* tetragonal CdInGaSe4 (cadmium indium gallium selenide) (I-4, no. 82): r2SCAN+rVV10 volume 26.7 Å³ per atom
* BiCdO2(IO3) (Aem2): r2SCAN+D4 volume 17.6 Å³ per atom
* orthorhombic Li-Cu-Zn compound LiCuZn2 (Pmma, no. 51): r2SCAN volume 13.1 Å³ per atom
* tetragonal Hf-Ti-Cu compound Hf2Ti2Cu (I4/mmm, no. 139): r2SCAN+rVV10 volume 18.0 Å³ per atom
* tetragonal NaBaCo2O4 (sodium barium cobalt oxide) (I-4, no. 82): r2SCAN+U volume 14.3 Å³ per atom
* orthorhombic Y-Sc-Rh compound YSc2Rh (Pnma, no. 62): PBEsol volume 22.4 Å³ per atom
* tetragonal ordered Hf0.5Zr0.5C (P4/mmm, no. 123): r2SCAN volume 12.8 Å³ per atom
* triclinic Cs2K8U5O20 (cesium potassium uranium oxide) (P-1, no. 2), no spin: r2SCAN+rVV10 volume 18.1 Å³ per atom
* orthorhombic ThTeO5 (Immm, no. 71): r2SCAN volume 14.9 Å³ per atom
* Li2CaMg2Cd5 (P4/mmm): r2SCAN volume 21.1 Å³ per atom
* SrPd9Sn2P3 (P63/mmc): r2SCAN volume 18.4 Å³ per atom
* trigonal ordered In0.5Ga0.5Cl3 (P312, no. 149): r2SCAN+rVV10 volume 24.8 Å³ per atom
* trigonal CaLaPt2Sb2 (calcium lanthanum platinum antimonide) (P-3m1, no. 164): r2SCAN volume 25.0 Å³ per atom
* La2SF4 (R-3m): r2SCAN volume 16.2 Å³ per atom
* orthorhombic PrRe2C2 (praseodymium rhenium carbide) (Fddd, no. 70): r2SCAN volume 14.5 Å³ per atom
* NaCl-type thorium monophosphide: r2SCAN+rVV10 volume 25.1 Å³ per atom [lab value: volume = 24.62 Å³/atom (diffraction)]
* tetragonal CsPdPSe4 (I4/mcm, no. 140): r2SCAN+rVV10 volume 35.2 Å³ per atom
* PbSn5N8 (F-43m): HSE06 volume 13.3 Å³ per atom
* cubic CaRhAs (calcium rhodium arsenide) (P2_13, no. 198): PBE volume 21.9 Å³ per atom
* orthorhombic LiCdP (lithium cadmium phosphide) (Pnma, no. 62): r2SCAN volume 18.8 Å³ per atom
* monoclinic BaBr2Cl4 (P2/m, no. 10): r2SCAN volume 33.3 Å³ per atom
* hexagonal BiHg3S4Cl (P6_3mc, no. 186): r2SCAN volume 26.0 Å³ per atom
* hexagonal MoNiP2 (molybdenum nickel phosphide) (P6_3/mmc, no. 194): r2SCAN volume 13.4 Å³ per atom
* TiMoRe (P-3m1): PBEsol volume 14.9 Å³ per atom